First-principles data

Task: estimate the r²SCAN+rVV10 result for Ag1 Cu2 Ru3 [P3m1].
Answer: atomic volume 13.5 Å3/atom

Task: estimate the WC result for chalcopyrite CuInS2 [I-42d].
Answer: atomic volume 20.8 Å3/atom
As measured, CuInS2 (I-42d) has a volume of 21.22 Å³/atom (diffraction).

Q: What does DFT-r2SCAN give for Ga2 Hf1 La1 [Cmmm]?
A: The atomic volume is 22.1 Å3/atom.

Q: What does DFT-PBEsol give for Sn1 Te4 Zn3 [I-42m]?
A: The atomic volume is 31.6 Å3/atom.